DFT results

Crystal & Symmetry & Case & Theory & Result & experiment \\
\hline
Al4 S1 Sb4 Zn1 & R3m & applied [0001]–[1$\bar{1}$00] shear of +2.25% & HSE06 & calculated lowest direct band-gap energy E$_{dir}$ 1.083 eV; energy relative to the unstrained structure 1.194 meV per atom; shear stress 0.609 GPa & - \\
ordered Cs$_{0.5}$Rb$_{0.5}$CdP & P4mm & (001) in-plane biaxial strain of -0.8% & LDA & calculated lowest direct band-gap energy E$_{dir}$ 0.512 eV & - \\
chalcopyrite ZnSiP$_{2}$ & I$\bar{4}$2d & -1% [110] uniaxial strain & HSE06 & calculated lowest direct band-gap energy E$_{dir}$ 2.078 eV; energy relative to the unstrained structure 0.923 meV per atom; uniaxial stress (tension positive) -1.499 GPa & unstrained ZnSiP2 (I-42d): smallest direct gap = 2.96 eV (300 K, electroreflectance) \\
As2 Ga3 In3 P4 & Pmm2 & - & PBEsol & calculated lowest direct band-gap energy E$_{dir}$ 0.522 eV & - \\
cubic CdS & F$\bar{4}$3m & under uniaxial strain of +2% in the [001] direction, other dimensions fixed & r2SCAN & calculated lowest direct band-gap energy E$_{dir}$ 1.476 eV & unstrained CdS (F-43m): band gap = 2.5 eV \\
O2 Se1 & P4$_{2}$/mbc & -3% (001) biaxial strain, out-of-plane dimension fixed & rVV10 & calculated lowest direct band-gap energy E$_{dir}$ 3.435 eV & - \\
w-BN & P63mc & - & HSE06 & calculated lowest direct band-gap energy E$_{dir}$ 9.932 eV & BN (hexagonal (h-BN), P63/mmc): smallest direct gap = 6.4 eV (film, 300 K, photocurrent spectroscopy) \\
As4 Mg3 Mo1 & Pmn2$_{1}$ & - & HISS+SOC & calculated lowest direct band-gap energy E$_{dir}$ 1.414 eV & - \\
ordered CsCuClI$_{0.5}$Br$_{0.5}$ & Amm2 & under uniaxial strain of +4.5% in the [001] direction, other dimensions fixed & r2SCAN & calculated lowest direct band-gap energy E$_{dir}$ 2.010 eV & - \\
ordered HgIn$_{0.5}$Al$_{0.5}$I$_{2}$ & P1 & (001) in-plane biaxial strain of +1.5% & HSE06 & calculated lowest direct band-gap energy E$_{dir}$ 2.934 eV & - \\
MgHfN2 & R-3m & at 7.5 GPa & WC & calculated lowest direct band-gap energy E$_{dir}$ 2.196 eV & - \\
Cd1 O6 Sn1 Zn3 & R3m & - & HSE06 & calculated lowest direct band-gap energy E$_{dir}$ 1.477 eV; m$_{h}$* (harmonic average over directions) 0.801 m0 & - \\
NbPtGa & F-43m & - & HSE06 & calculated lowest direct band-gap energy E$_{dir}$ 1.093 eV & - \\
Cu3 S3 Ta1 Te1 & R3m & - & rSCAN & calculated lowest direct band-gap energy E$_{dir}$ 2.268 eV & - \\
Sr2TlTaO6 & C2/m & - & TPSSh & calculated lowest direct band-gap energy E$_{dir}$ 3.437 eV & - \\
As5 Ga6 Sb1 & P$\bar{4}$m2 & using the Al$_{6}$As$_{5}$Sb cell parameters & GW (G₀W₀@HSE06) & calculated lowest direct band-gap energy E$_{dir}$ 1.304 eV & - \\